DFT results

1. HfFe$_{6}$Ge$_{6}$ [P6/mmm, No. 191]: r²SCAN site magnetic moment (max.) 2.52 Bohr magnetons, saturation magnetisation μ_0M_s 0.00 T, magnitude of the spin polarization at the Fermi level 0.00 %, magnetic energy difference ΔE = E$_{other}$ − E$_{FM}$ (lowest-energy other order) -34 meV per magnetic atom [measured: ordered moment 1.9 μB (for Fe, powder neutron diffraction at low temperature)]
2. delafossite AgFeO2 [R-3m]: r²SCAN+U site magnetic moment (max.) 4.01 Bohr magnetons, saturation magnetisation μ_0M_s 0.00 T, magnetic energy difference ΔE = E$_{other}$ − E$_{FM}$ (lowest-energy other order) -12 meV per magnetic atom
3. RbCrF$_{4}$ [P4/mbm, No. 127]: r²SCAN+U site magnetic moment (max.) 2.37 Bohr magnetons, saturation magnetisation μ_0M_s 0.00 T, magnetic energy difference ΔE = E$_{other}$ − E$_{FM}$ (lowest-energy other order) -10 meV per magnetic atom
4. La$_{16}$VSi$_{11}$ [P$\bar{4}$, No. 81]: r²SCAN (remark: the magnetic order is undecided) site magnetic moment (max.) 3.49 Bohr magnetons, saturation magnetisation μ_0M_s 0.10 T, magnitude of the spin polarization at the Fermi level 56 %, magnetic energy difference ΔE = E$_{other}$ − E$_{FM}$ (lowest-energy other order) -8 meV per magnetic atom
5. Cu$_{8}$FeAl$_{15}$O$_{32}$ [C2/m, No. 12]: r²SCAN+U site magnetic moment (max.) 3.97 Bohr magnetons, saturation magnetisation μ_0M_s 0.00 T, magnetic energy difference ΔE = E$_{other}$ − E$_{FM}$ (lowest-energy other order) -10 meV per magnetic atom
6. HgZn8Fe3(PO4)8 [P-1]: r²SCAN+U (remark: the magnetic order is undecided) site magnetic moment (max.) 3.56 Bohr magnetons, saturation magnetisation μ_0M_s 0.22 T, magnetic energy difference ΔE = E$_{other}$ − E$_{FM}$ (lowest-energy other order) 0.0 meV per magnetic atom
7. Mn$_{16}$O$_{3}$SeF$_{24}$ [I222, No. 23]: r²SCAN+U site magnetic moment (max.) 4.22 Bohr magnetons, saturation magnetisation μ_0M_s 0.00 T, magnetic energy difference ΔE = E$_{other}$ − E$_{FM}$ (lowest-energy other order) -22 meV per magnetic atom
8. Y5Tl2Te2 [Cmce]: r²SCAN+rVV10 site magnetic moment (max.) 0.32 Bohr magnetons, saturation magnetisation μ_0M_s 0.14 T, magnitude of the spin polarization at the Fermi level 93 %, magnetic energy difference ΔE = E$_{other}$ − E$_{FM}$ (lowest-energy other order) 17 meV per magnetic atom
9. NiFeV$_{4}$O$_{12}$ [P$\bar{1}$, No. 2]: r²SCAN (remark: the magnetic order is undecided) site magnetic moment (max.) 3.27 Bohr magnetons, saturation magnetisation μ_0M_s 0.35 T, magnetic energy difference ΔE = E$_{other}$ − E$_{FM}$ (lowest-energy other order) -1 meV per magnetic atom
10. NiRh$_{2}$S$_{4}$ [Fd$\bar{3}$m, No. 227]: r²SCAN site magnetic moment (max.) 0.54 Bohr magnetons, saturation magnetisation μ_0M_s 0.00 T, magnitude of the spin polarization at the Fermi level 0.00 %, magnetic energy difference ΔE = E$_{other}$ − E$_{FM}$ (lowest-energy other order) -5 meV per magnetic atom
11. CaAgF$_{4}$ [I4/mcm, No. 140]: r²SCAN site magnetic moment (max.) 0.58 Bohr magnetons, saturation magnetisation μ_0M_s 0.00 T, magnetic energy difference ΔE = E$_{other}$ − E$_{FM}$ (lowest-energy other order) -4 meV per magnetic atom
12. Ni$_{8}$Si [I4/mmm, No. 139]: GGA-PBEsol site magnetic moment (max.) 0.36 Bohr magnetons, saturation magnetisation μ_0M_s 0.31 T, magnitude of the spin polarization at the Fermi level 52 %, magnetic energy difference ΔE = E$_{other}$ − E$_{FM}$ (lowest-energy other order) 6 meV per magnetic atom
13. PrMn2O5 [Pbam]: r²SCAN+U (remark: 4f moments left out) site magnetic moment (max.) 3.28 Bohr magnetons, saturation magnetisation μ_0M_s 0.00 T, magnetic energy difference ΔE = E$_{other}$ − E$_{FM}$ (lowest-energy other order) -3 meV per magnetic atom
14. FeCo$_{2}$ [P4/mmm, No. 123]: r²SCAN site magnetic moment (max.) 3.01 Bohr magnetons, saturation magnetisation μ_0M_s 2.30 T, magnitude of the spin polarization at the Fermi level 62 %, magnetic energy difference ΔE = E$_{other}$ − E$_{FM}$ (lowest-energy other order) 219 meV per magnetic atom
15. Y27SnN26 [Fm-3m]: r²SCANh (remark: the magnetic order is undecided) site magnetic moment (max.) 0.31 Bohr magnetons, saturation magnetisation μ_0M_s 0.02 T
16. Cd$_{31}$VSe$_{32}$ [C2/m, No. 12]: r²SCAN site magnetic moment (max.) 2.40 Bohr magnetons, saturation magnetisation μ_0M_s 0.00 T, magnitude of the spin polarization at the Fermi level 0.00 %, magnetic energy difference ΔE = E$_{other}$ − E$_{FM}$ (lowest-energy other order) -4 meV per magnetic atom
17. Sr$_{2}$Ni [Pnma, No. 62]: r²SCAN (remark: the magnetic order is undecided) site magnetic moment (max.) 0.37 Bohr magnetons, saturation magnetisation μ_0M_s 0.00 T, magnitude of the spin polarization at the Fermi level 0.00 %, magnetic energy difference ΔE = E$_{other}$ − E$_{FM}$ (lowest-energy other order) -3 meV per magnetic atom
18. Ba2NiO4 [I4/mmm]: r²SCAN (remark: the magnetic order is undecided) site magnetic moment (max.) 0.70 Bohr magnetons, saturation magnetisation μ_0M_s 0.09 T, magnitude of the spin polarization at the Fermi level 65 %, magnetic energy difference ΔE = E$_{other}$ − E$_{FM}$ (lowest-energy other order) 0.0 meV per magnetic atom
19. CeVN2 [Pmmn]: r²SCAN (remark: the magnetic order is undecided) site magnetic moment (max.) 0.30 Bohr magnetons, saturation magnetisation μ_0M_s 0.00 T, magnitude of the spin polarization at the Fermi level 0.00 %, magnetic energy difference ΔE = E$_{other}$ − E$_{FM}$ (lowest-energy other order) -1 meV per magnetic atom
20. Sr$_{16}$SnV$_{7}$O$_{32}$ [P$\bar{1}$, No. 2]: r²SCAN+U site magnetic moment (max.) 0.77 Bohr magnetons, saturation magnetisation μ_0M_s 0.00 T, magnetic energy difference ΔE = E$_{other}$ − E$_{FM}$ (lowest-energy other order) -7 meV per magnetic atom
21. Mn$_{2}$Fe$_{3}$Ga$_{3}$ [Pmmm, No. 47]: r²SCAN site magnetic moment (max.) 3.15 Bohr magnetons, saturation magnetisation μ_0M_s 1.52 T, magnitude of the spin polarization at the Fermi level 21 %, magnetic energy difference ΔE = E$_{other}$ − E$_{FM}$ (lowest-energy other order) 29 meV per magnetic atom
22. Bi$_{15}$FeV$_{16}$O$_{64}$ [I$\bar{4}$m2, No. 119]: r²SCAN (remark: the magnetic order is undecided) site magnetic moment (max.) 4.00 Bohr magnetons, saturation magnetisation μ_0M_s 0.04 T
23. antiperovskite MgNi$_{3}$C: r²SCAN (remark: the magnetic order is undecided) site magnetic moment (max.) 0.17 Bohr magnetons, saturation magnetisation μ_0M_s 0.12 T, magnitude of the spin polarization at the Fermi level 66 %, magnetic energy difference ΔE = E$_{other}$ − E$_{FM}$ (lowest-energy other order) 2 meV per magnetic atom
24. LiEr$_{3}$In$_{4}$ [P4/mmm, No. 123]: r²SCAN+rVV10 (remark: 4f moments left out; the magnetic order is undecided) site magnetic moment (max.) 0.19 Bohr magnetons, saturation magnetisation μ_0M_s 0.02 T, magnitude of the spin polarization at the Fermi level 17 %, magnetic energy difference ΔE = E$_{other}$ − E$_{FM}$ (lowest-energy other order) -4 meV per magnetic atom
25. Sr7Cu8SnO16 [Cm]: r²SCAN+U site magnetic moment (max.) 0.47 Bohr magnetons, saturation magnetisation μ_0M_s 0.06 T, magnitude of the spin polarization at the Fermi level 100 %, magnetic energy difference ΔE = E$_{other}$ − E$_{FM}$ (lowest-energy other order) -48.3 meV per magnetic atom
26. Zr$_{2}$Fe$_{2}$Ge$_{2}$C [C2/m, No. 12]: r²SCAN site magnetic moment (max.) 2.25 Bohr magnetons, saturation magnetisation μ_0M_s 0.00 T, magnitude of the spin polarization at the Fermi level 0.00 %, magnetic energy difference ΔE = E$_{other}$ − E$_{FM}$ (lowest-energy other order) -32 meV per magnetic atom
27. Ni3TeO6-type Mn$_{2}$FeWO$_{6}$: r²SCAN site magnetic moment (max.) 4.05 Bohr magnetons, saturation magnetisation μ_0M_s 0.42 T, magnetic energy difference ΔE = E$_{other}$ − E$_{FM}$ (lowest-energy other order) -58 meV per magnetic atom
28. Ne$_{63}$Tl [Fm$\bar{3}$m, No. 225]: rev-vdW-DF2 (remark: the magnetic order is undecided) site magnetic moment (max.) 0.39 Bohr magnetons, saturation magnetisation μ_0M_s 0.01 T, magnitude of the spin polarization at the Fermi level 100 %
29. La$_{8}$Sc$_{7}$VO$_{24}$ [P$\bar{1}$, No. 2]: HSE (remark: the magnetic order is undecided) site magnetic moment (max.) 1.54 Bohr magnetons, saturation magnetisation μ_0M_s 0.04 T
30. Fe$_{3}$Ni$_{2}$N [P4$_{1}$32, No. 213]: r²SCAN+rVV10 site magnetic moment (max.) 2.58 Bohr magnetons, saturation magnetisation μ_0M_s 1.81 T, magnitude of the spin polarization at the Fermi level 85 %, magnetic energy difference ΔE = E$_{other}$ − E$_{FM}$ (lowest-energy other order) 109 meV per magnetic atom
31. CoIr4 [I4/m]: r²SCAN (remark: the magnetic order is undecided) site magnetic moment (max.) 1.97 Bohr magnetons, saturation magnetisation μ_0M_s 0.00 T, magnitude of the spin polarization at the Fermi level 0.00 %, magnetic energy difference ΔE = E$_{other}$ − E$_{FM}$ (lowest-energy other order) -3 meV per magnetic atom
32. UNb$_{2}$O$_{7}$ [Cmcm, No. 63]: r²SCAN (remark: the magnetic order is undecided) site magnetic moment (max.) 1.58 Bohr magnetons, saturation magnetisation μ_0M_s 0.18 T, magnitude of the spin polarization at the Fermi level 57 %, magnetic energy difference ΔE = E$_{other}$ − E$_{FM}$ (lowest-energy other order) 1 meV per magnetic atom